Formula & Symmetry & Case & Functional & Result & measured \\
\hline
zinc-blende gallium phosphide & F$\bar{4}$3m & - & DFT-PBE & unit-cell edge length a 5.510 Å; crystal density 3.998 g/cc; average nearest-neighbor distance 2.386 Å; average distance from Ga to its 4 nearest neighbors 2.386 Å & a = 5.451 Å (zincblende, 300 K), density = 4.14 g/cm³ (zincblende, 300 K) \\
rhombohedral perovskite cesium germanium bromide & - & - & DFT-PBEsol & unit-cell edge length a 7.754 Å; unit-cell edge length c 9.598 Å & a = 7.899, c = 9.998 Å (powder X-ray diffraction) \\
α-LiH$_2$N & - & - & DFT-PBEsol & unit-cell edge length a 4.904 Å; unit-cell edge length c 10.24 Å & a = 5.034, c = 10.256 Å (tetragonal) \\
ScAlN2 & R-3m & Si substituting for Al, 1 in 7 & DFT-PBE & unit-cell edge length a 3.035 Å; unit-cell edge length c 14.85 Å; mean distance between the dopant and its 6 nearest neighbours 2.003 Å; relative change in mean atomic volume -1.267 % & - \\
ScS & Immm & Zr substituting for Sc, under -0.75% of biaxial strain in the (110) plane, 25% Zr & DFT-PBEsol & unit-cell edge length a 3.616 Å; b lattice parameter 3.675 Å; unit-cell edge length c 5.114 Å; mean distance between the dopant and its 6 nearest neighbours 2.581 Å; relative change in mean atomic volume 0.235 % & - \\
MoWO$_6$ & P4/n & point defect $\mathrm{N_{O}}$ (next to 1 Mo), 4.17% N-doped & DFT-PBEsol & unit-cell edge length a 5.232 Å; unit-cell edge length c 7.927 Å; average distance from the impurity site to its closest neighbour 1.749 Å; relative change in mean atomic volume 0.658 % & - \\
2H-silicon carbide & P6$_3$mc & point defect $\mathrm{Ga_{Si}}$, substitution level 1/18 & DFT-PBEsol & unit-cell edge length a 3.085 Å; unit-cell edge length c 5.079 Å; mean distance between the dopant and its 4 nearest neighbours 1.996 Å; relative change in mean atomic volume 1.044 % & - \\
Ta2TiGe2Si4 & C222 & - & DFT-PBE & unit-cell edge length a 4.825 Å; b lattice parameter 8.412 Å; unit-cell edge length c 6.686 Å; crystal density 8.168 g/cc; average nearest-neighbor distance 2.599 Å; shortest nearest-neighbor distance 2.567 Å & - \\